DFT results

| Crystal | Space group | System | experiment | Functional | Remark | Result |
|---|---|---|---|---|---|---|
| stannite CuZn$_2$GaSe$_4$ | I$\bar{4}$2m | temperature: 300 | - | HSE06 hybrid DFT | - | HSE06 BTE lattice thermal conductivity κ$_L$ in the best-conducting direction at 300 K 9.23 W m⁻¹ K⁻¹; average isotopically pure lattice thermal conductivity at 300 K (BTE, HSE06) 8.61 W m⁻¹ K⁻¹; τ$_{4ph}$⁻¹/τ$_{tot}$⁻¹ for heat-carrying phonons at T = 300 K (HSE06, Boltzmann equation) 12.9 %; thermal-conductivity-weighted median phonon mean free path at 300 K from HSE06 BTE calculations 133.1 nm; phonon thermal conductivity along a at 300 K from the BTE with HSE06 force constants 8.10 W m⁻¹ K⁻¹; κ$_L$ along b at 300 K (BTE, HSE06) 8.10 W m⁻¹ K⁻¹ |
| TiGeO$_4$ | Cmmm | - | - | HSE06 hybrid DFT | - | HSE06 BTE lattice thermal conductivity κ$_L$ in the best-conducting direction at 300 K 26.87 W m⁻¹ K⁻¹ |
| CuZn$_4$O$_5$ | I$\bar{4}$ | temperature: 300 | - | HSE06 hybrid DFT | without scattering by spins | HSE06 BTE lattice thermal conductivity κ$_L$ in the best-conducting direction at 300 K 6.25 W m⁻¹ K⁻¹; average isotopically pure lattice thermal conductivity at 300 K (BTE, HSE06) 6.26 W m⁻¹ K⁻¹; phonon thermal conductivity along a at 300 K from the BTE with HSE06 force constants 6.25 W m⁻¹ K⁻¹; κ$_L$ along b at 300 K (BTE, HSE06) 6.25 W m⁻¹ K⁻¹; c-axis lattice thermal conductivity at 300 K from the Boltzmann transport equation with HSE06 6.00 W m⁻¹ K⁻¹ |
| DyAlWO$_6$ | Pna2$_1$ | temperature: 300 | - | HSE06 hybrid DFT | - | HSE06 BTE lattice thermal conductivity κ$_L$ in the best-conducting direction at 300 K 7.88 W m⁻¹ K⁻¹; average isotopically pure lattice thermal conductivity at 300 K (BTE, HSE06) 6.57 W m⁻¹ K⁻¹; τ$_{4ph}$⁻¹/τ$_{tot}$⁻¹ for heat-carrying phonons at T = 300 K (HSE06, Boltzmann equation) 2.8 %; thermal-conductivity-weighted median phonon mean free path at 300 K from HSE06 BTE calculations 52.4 nm; phonon thermal conductivity along a at 300 K from the BTE with HSE06 force constants 4.95 W m⁻¹ K⁻¹; κ$_L$ along b at 300 K (BTE, HSE06) 6.74 W m⁻¹ K⁻¹ |
| VOF | Pnma | temperature: 300 | - | HSE06 hybrid DFT | without scattering by spins, k-mesh untested | HSE06 BTE lattice thermal conductivity κ$_L$ in the best-conducting direction at 300 K 26.98 W m⁻¹ K⁻¹; average isotopically pure lattice thermal conductivity at 300 K (BTE, HSE06) 16.14 W m⁻¹ K⁻¹; phonon thermal conductivity along a at 300 K from the BTE with HSE06 force constants 10.76 W m⁻¹ K⁻¹; κ$_L$ along b at 300 K (BTE, HSE06) 26.98 W m⁻¹ K⁻¹; c-axis lattice thermal conductivity at 300 K from the Boltzmann transport equation with HSE06 10.59 W m⁻¹ K⁻¹ |
| Cd2SeS | I-42d | temperature: 300 | - | HSE06 hybrid DFT | - | HSE06 BTE lattice thermal conductivity κ$_L$ in the best-conducting direction at 300 K 10.79 W m⁻¹ K⁻¹; average isotopically pure lattice thermal conductivity at 300 K (BTE, HSE06) 10.88 W m⁻¹ K⁻¹; τ$_{4ph}$⁻¹/τ$_{tot}$⁻¹ for heat-carrying phonons at T = 300 K (HSE06, Boltzmann equation) 33.5 %; thermal-conductivity-weighted median phonon mean free path at 300 K from HSE06 BTE calculations 324.1 nm; phonon thermal conductivity along a at 300 K from the BTE with HSE06 force constants 10.54 W m⁻¹ K⁻¹; κ$_L$ along b at 300 K (BTE, HSE06) 10.54 W m⁻¹ K⁻¹ |
| La$_2$O$_2$(O$_2$) | C2/m | - | - | HSE06 hybrid DFT | - | HSE06 BTE lattice thermal conductivity κ$_L$ in the best-conducting direction at 300 K 9.19 W m⁻¹ K⁻¹ |
| NiO | Fm-3m | temperature: 300 | thermal conductivity 0.37 W/(cm K) (single crystal, 310 K), thermal conductivity 30 W/(m K) (300 K) | HSE06 hybrid DFT | without scattering by spins | HSE06 BTE lattice thermal conductivity κ$_L$ in the best-conducting direction at 300 K 40.03 W m⁻¹ K⁻¹; average isotopically pure lattice thermal conductivity at 300 K (BTE, HSE06) 41.44 W m⁻¹ K⁻¹; phonon thermal conductivity along a at 300 K from the BTE with HSE06 force constants 40.03 W m⁻¹ K⁻¹; κ$_L$ along b at 300 K (BTE, HSE06) 40.03 W m⁻¹ K⁻¹; c-axis lattice thermal conductivity at 300 K from the Boltzmann transport equation with HSE06 40.03 W m⁻¹ K⁻¹ |